Computed values

At the GW (G0W0 from PBE) level, AlYO3 (R32) shows a calculated Eg^dir of 6.246 eV.
According to DFT-LDA, Al2ScLaO6 (I-42m) has a calculated Eg^dir of 2.974 eV.
At the GGA-PBE level, Hf3SiO8 (Immm) shows a calculated Eg^dir of 2.704 eV.
At the GGA-PBEsol level, ZnSiN2 (P3m1) ([0001] axis strained uniaxially by +1%) shows a calculated Eg^dir of 0.689 eV.
At the HSE06@PBE level, ZnMgO2 (P-4m2) ((001) in-plane biaxial strain of +1.5%) shows a calculated Eg^dir of 3.589 eV. Experiment gives ZnMgO2 (alloy, P63mc) a band gap of 4.5 eV (film).
According to GGA-PBEsol, YNaO2 (R-3m) has a calculated Eg^dir of 4.413 eV.
According to GGA-PBE, a 2D form of WS2 (under an in-plane biaxial strain of +0.5%) has a calculated Eg^dir of 1.739 eV.
According to BLYP, ZnMgGe2O6 (R3) has a calculated Eg^dir of 2.328 eV.
According to DFT-LDA, TiSiO4 (Cmmm) ((001) in-plane biaxial strain of -1.5%) has a calculated Eg^dir of 1.025 eV.
At the B3LYP level, zinc-blende CdTe (F-43m) (+1% biaxial strain in the (110) plane, other dimensions held) shows a calculated Eg^dir of 1.784 eV. As measured, unstrained CdTe (F-43m) has a band gap of 1.56 eV (bulk).
According to optB88-vdW, Ga2SeS (P-6m2) ([11-20] axis strained uniaxially by -1.6%) has a calculated Eg^dir of 0.985 eV.
According to HSE06 hybrid DFT, Hf3La4O12 (R-3) has a calculated Eg^dir of 5.575 eV.